Calculated properties

crystal  space group  case  method  remark  result  experimental value
PdAgH  P4/mmm  -  r2SCAN  -  total magnetic moment per atom 0.0 μB per atom  -
Cs2 K1 S10 Sc3 Zr2  Cm  -  HSE06  -  theoretical direct gap E<sub>g</sub>^dir 2.78 eV  -
hexagonal GeSb<sub>2</sub>Te<sub>4</sub>  R-3m  -  HSE06  -  theoretical band gap 0.6 eV  -
Ca(OCN)2  C2/m  -  rev-vdW-DF2  -  theoretical band gap 4.7 eV  -
Cl3 Li1 Ra1  P4/mbm  -  HSE06  -  theoretical band gap 6.0 eV  -
Li4 Mg2 N2 O1  P3m1  -  an independent-particle absorption spectrum (r2SCAN+rVV10, shifted to HSE06's gap)  -  birefringence at 589 nm 0.045; n(589 nm) 2.10; theoretical absorption onset offset E<sub>onset</sub> − E<sub>g</sub> 0.19 eV  -
ScAlSe3  Pm  -  r2SCAN+rVV10  -  static ε<sub>r</sub> 11  -
Ba1 Ni1 O2  Cmcm  -  r2SCAN  -  V/N 16 Å³ per atom  volume = 15.66 Å³/atom (diffraction)
Be1 Br5 Li1 Pd1  P2<sub>1</sub>/m  -  r2SCAN+rVV10  -  density ρ 4.32 g/cc; decomposition energy (negative if stable) 44 meV per atom; atomization energy per atom 3.14 eV/atom  -
C15 K1 N15 Pt7  C2  -  r2SCAN  -  formation energy from the elements 0.2 eV/atom  -
NaPa3O8  Cmmm  -  r2SCAN  -  optical permittivity ε<sub>opt</sub> 5.17  -
Ca2 F1 P2 Sc1  P-3m1  -  r2SCAN  -  density ρ 2.85 g/cc; decomposition energy (negative if stable) 153 meV per atom; atomization energy per atom 4.67 eV/atom  -
CaHf(H2PO2)6  R-3  -  r2SCAN  -  theoretical direct gap E<sub>g</sub>^dir 5.92 eV  -
In1 Li1 P2 Se6  P-31c  -  r2SCAN+rVV10 with independent particles and HSE06's gap, where absorption reaches 1 per μm  by direct transitions alone, 0.66 eV above the indirect gap  threshold energy hν for an absorption coefficient of 1 per micron 2.59 eV  -
Ga1 O4 Sb1  Pnc2  -  r2SCAN  -  formation energy from the elements -1.8 eV/atom  -
B1 Sn3 Zr5  P6<sub>3</sub>/mcm  -  r2SCAN  -  total magnetic moment per atom 0.0 μB per atom  -
SiCH₂Br₂  Ama2, orthorhombic  -  r2SCAN+rVV10  -  formation energy from the elements -0.5 eV/atom  -
K2 Na4 Te5  Immm  -  r2SCAN  -  total magnetic moment per atom 0.0 μB per atom  -
TaO2Cl  Cmcm  -  r2SCAN  without LO-TO splitting  highest Γ-point phonon frequency 673 cm^-1  -
Bi1 I1 Ni1  P4/nmm  -  a learned potential, on a structure that the potential relaxed and DFT didn't  -  volume of the MLFF-optimized structure without DFT optimization 25.41 Å³ per atom; E<sub>f</sub> (MLIP energy and geometry, not DFT-relaxed) 0.061 eV/atom; MLIP energy above competing phases (MLIP-relaxed structure, no DFT relaxation) 255 meV per atom  -
As4 Ca1 Th3  Pm-3m  -  phonons alone in PBEsol, at 300 K  -  electron λ<sub>mfp</sub>(300 K) 12.2 nm  -
Pd2BiSb  P-6m2  -  r2SCAN  -  flat-surface solar absorptance 27 %; negative of the ratio of the real to the imaginary part of the permittivity at 633 nm 1.05; reflectivity at 633 nm 73 %; daylight transmittance at a film thickness of 10 nm 29 %  -
As1 Li1 Mo1 O6  Pna2<sub>1</sub>  -  r2SCAN  -  total magnetic moment per atom 0.0 μB per atom  -
CuAlTe2  I-42d  gap: HSE06, wavelength: 800, thickness: 500  r2SCAN  -  theoretical E<sub>P</sub> at the smallest direct gap 3.05 eV  -